1. Fe2AuF3 (Fmm2): r2SCAN+U maximum local magnetic moment 3.27 μ_B, magnetisation μ0M 0.00 T, E(lowest non-FM order) − E(FM) -52.9 meV per magnetic atom
2. HgCoF5 (C2/c): r2SCAN+U maximum local magnetic moment 3.09 μ_B, magnetisation μ0M 0.00 T, E(lowest non-FM order) − E(FM) -60 meV per magnetic atom
3. LiCu3VTe4 (P-43m): r²SCAN maximum local magnetic moment 1.41 μ_B, magnetisation μ0M 0.05 T, absolute spin polarisation at the Fermi level 100 %, E(lowest non-FM order) − E(FM) 12 meV per magnetic atom
4. RbAgCuF6 (C2/c): r²SCAN maximum local magnetic moment 1.13 μ_B, magnetisation μ0M 0.00 T
5. MnCrO3 (Cc): r²SCAN (remark: the magnetic order is undecided) maximum local magnetic moment 3.25 μ_B, magnetisation μ0M 0.00 T, E(lowest non-FM order) − E(FM) -49 meV per magnetic atom
6. V3AsN (Cmcm): r²SCAN maximum local magnetic moment 0.93 μ_B, magnetisation μ0M 0.00 T, absolute spin polarisation at the Fermi level 0.0 %, E(lowest non-FM order) − E(FM) -15 meV per magnetic atom
7. double perovskite Ba2YReO6: r²SCAN maximum local magnetic moment 0.86 μ_B, magnetisation μ0M 0.00 T, absolute spin polarisation at the Fermi level 0.0 %, E(lowest non-FM order) − E(FM) -5 meV per magnetic atom; vs lab value: ordered moment = 0.47 μB (powder, for Re, 6 K, elastic neutron scattering)
8. PbCuF4 (R-3): GGA-PBE maximum local magnetic moment 0.70 μ_B, magnetisation μ0M 0.11 T, E(lowest non-FM order) − E(FM) 5 meV per magnetic atom
9. CuFe5O8 (F-43m): r2SCAN+U maximum local magnetic moment 3.92 μ_B, magnetisation μ0M 1.17 T, E(lowest non-FM order) − E(FM) -100 meV per magnetic atom; vs lab value: Cu0.5Fe2.5O4 (alloy, Fd-3m): saturation moment per atom = 0.7143 μB (10 K, saturation magnetization)
10. Ti10Sn7 (P-31m): r²SCAN maximum local magnetic moment 0.63 μ_B, magnetisation μ0M 0.00 T, absolute spin polarisation at the Fermi level 0.0 %, E(lowest non-FM order) − E(FM) -1 meV per magnetic atom
11. KCrVF6 (F-43m): GGA-PBE maximum local magnetic moment 2.23 μ_B, magnetisation μ0M 0.00 T, E(lowest non-FM order) − E(FM) -89 meV per magnetic atom
12. VBO3 (Pnma): GGA-PBE maximum local magnetic moment 1.55 μ_B, magnetisation μ0M 0.50 T, absolute spin polarisation at the Fermi level 100 %, E(lowest non-FM order) − E(FM) 4 meV per magnetic atom; vs lab value: VBO3 (R-3c): saturation moment per atom = 0.362 μB (single crystal, static magnetisation)
13. TlCuF6 (R-3): r²SCAN maximum local magnetic moment 1.21 μ_B, magnetisation μ0M 0.00 T, E(lowest non-FM order) − E(FM) -6 meV per magnetic atom
14. Fe2InCrS6 (P-1): r²SCAN (remark: the magnetic order is undecided) maximum local magnetic moment 3.40 μ_B, magnetisation μ0M 0.17 T, E(lowest non-FM order) − E(FM) -258 meV per magnetic atom
15. Mn2CuGa (F-43m): r2SCAN+rVV10 maximum local magnetic moment 3.67 μ_B, magnetisation μ0M 0.06 T, absolute spin polarisation at the Fermi level 18 %, E(lowest non-FM order) − E(FM) -222.8 meV per magnetic atom
16. Mn3Cr2S6 (P-3m1): r²SCAN (remark: the magnetic order is undecided) maximum local magnetic moment 4.28 μ_B, magnetisation μ0M 0.65 T, E(lowest non-FM order) − E(FM) -48 meV per magnetic atom